Calculated properties

Formula & Symmetry & Case & experiment & Method & Remark & Result \\
\hline
CuH₆N₂Br & C2/c, No. 15 & substitutional tellurium on the bromine site, dopant: Te, 25% & - & HSE06+D3(BJ) & - & calculated maximum gap around the Fermi energy 2.109 eV; calculated electronic gap between occupied and empty levels 0.597 eV; M_tot per cell 1 μ_B; maximum site-projected spin moment 0.303 μ_B \\
AlIn₃AsSb₃ & Pmm2, No. 25 & substitutional germanium on the aluminum site, 1-in-4 replacement & - & HSE06 & - & calculated maximum gap around the Fermi energy 0.205 eV; calculated electronic gap between occupied and empty levels 0.000 eV \\
chalcopyrite silver indium diselenide & I-42d, No. 122 & - & band gap 1.22 eV (chalcopyrite, 300 K, optical absorption) & HSE06 & - & calculated maximum gap around the Fermi energy 0.939 eV; calculated electronic gap between occupied and empty levels 0.939 eV \\
Al₂GaIn₃N₆ & C2, No. 5 & substitutional magnesium on the aluminum site, 1-in-8 replacement & - & HSE06 & doubtful: a missing or small moment may come from starting with too little spin, or none & calculated maximum gap around the Fermi energy 2.038 eV; calculated electronic gap between occupied and empty levels 0.000 eV \\
Bi₂SrS₄ & Cmcm, No. 63 & substitutional chlorine on the sulfur site (next to 4 Bi), 1-in-16 replacement & - & HSE06 & doubtful: the cell's symmetry or starting geometry may have kept it from a lower structure & calculated maximum gap around the Fermi energy 1.233 eV; calculated electronic gap between occupied and empty levels 0.000 eV \\
Pt₄S₃Se₅ & - & substitutional nitrogen on the selenium site (site 4 of 5) in a sheet, dopant: N, 10% & - & HSE06 & - & calculated maximum gap around the Fermi energy 1.240 eV; calculated electronic gap between occupied and empty levels 0.000 eV \\
Al₄CO₄ (aluminum tetraoxycarbide) & Cmc2₁, No. 36 & substitutional chlorine on the carbon site, 1-in-4 replacement & - & r²SCAN & - & calculated maximum gap around the Fermi energy 1.309 eV; calculated electronic gap between occupied and empty levels 1.039 eV \\
ZrLi₂K₂Te₄ & C222, No. 21 & substitutional scandium on the zirconium site, 1-in-4 replacement & - & HSE06 & - & calculated maximum gap around the Fermi energy 2.023 eV; maximum site-projected spin moment 0.161 μ_B \\